PrAlO₃ in R3̄c | B3LYP | electronic permittivity 4.05
zincblende ZnSe | HSE06 | TO phonon at Γ 202 cm⁻¹; vs expt.: zone-centre TO phonon = 213 cm⁻¹ (cubic, 298 K, Raman scattering)
alpha-As | PBE0 (remark: it relaxed far from the starting structure) | volume 30.8 Å³ per atom; vs expt.: volume = 21.52 Å³/atom (299 K, diffraction)
α-Sr | revPBE | bulk modulus 10 GPa; vs expt.: bulk modulus = 11.83 GPa (isothermal, piston-cylinder compression)
antifluorite Rb₂S | HSE06+D3 | computed band gap 3.09 eV
Li₂BeF₄ in R3̄ | PBEsol | lattice constant a 13.348 Å | lattice constant c 8.921 Å; vs expt.: a = 13.29, c = 8.91 Å (Be2SiO4 type, single crystal, hexagonal cell, single-crystal X-ray diffraction)
zincblende CdSe in F4̄3m | r2SCAN0 | lattice constant a 6.111 Å; vs expt.: a = 6.052 Å (cubic)
Cs₂Hg₆S₇ in P4₂nm | r2SCAN+rVV10, corrected for spin-orbit coupling | formation energy -0.55 eV per atom
xenotime HoPO₄ | r²SCAN | volume 11.8 Å³ per atom; vs expt.: volume = 11.86 Å³/atom (diffraction)
BaDy₂CuO₅ in Pnma | r²SCAN | lattice constant a 12.147 Å | lattice constant b 5.655 Å | lattice constant c 7.139 Å; vs expt.: a = 12.248, b = 5.66, c = 7.173 Å (diffraction, on the paper's own axes)
CsCl-type YAu | r2SCAN+D3 | volume 22.6 Å³ per atom; vs expt.: volume = 22.54 Å³/atom (diffraction)
rutile MgF2 in P42/mnm | HSE06 | electronic permittivity 1.92; vs expt.: electronic permittivity = 1.91 (rutile)
orthorhombic La₄Ni₃O₁₀ in Cmce | PBE0 | lattice constant a 5.404 Å | lattice constant b 27.847 Å | lattice constant c 5.507 Å; vs expt.: a = 5.413, b = 27.96, c = 5.462 Å (diffraction, on the paper's own axes)
Fe₂MnSi in Fm3̄m | HSE06+D3 | spin moment of Fe 2.52 μB | spin moment of Mn 3.65 μB; vs expt.: ordered moment = 2.3 μB (L2_1 full Heusler, for Mn, neutron diffraction)
La5Si3 in I4/mcm | SCAN | formation energy -0.65 eV per atom
layered LiVO₂ in R3̄m | MS2 | spin moment of V 1.41 μB
orthorhombic ZnSiN₂ | BLYP | volume 10.8 Å³ per atom
wurtzite ZnO in P6₃mc, on the r2SCAN structure | CAM-B3LYP | computed band gap 5.60 eV; vs expt.: band gap = 3.37 eV (wurtzite)
cubic Gd₂O₃ | PBE0 | formation energy -3.58 eV per atom; vs expt.: formation enthalpy = -1819.6 kJ/mol (298.15 K)
EuZn2P2 in P-3m1 | revPBE+D3 | spin moment of Eu 6.68 μB
corundum-type Mg₄Ta₂O₉ | revPBE+D3 | volume 10.8 Å³ per atom; vs expt.: volume = 10.82 Å³/atom (diffraction)
matlockite-type PbBrF | B3LYP (remark: it relaxed far from the starting structure) | lattice constant a 4.147 Å | lattice constant c 12.944 Å; vs expt.: a = 4.188, c = 7.605 Å (tetragonal)
Sr(NO₃)₂ in Pa3̄ | PBE | static dielectric constant 7.1; vs expt.: static permittivity = 5.3 (cubic, single crystal)
Ag₂In₂GeSe₆ in Cc | revPBE | computed least direct gap 0.59 eV; vs expt.: band gap = 1.62 eV (100 K, optical absorption edge)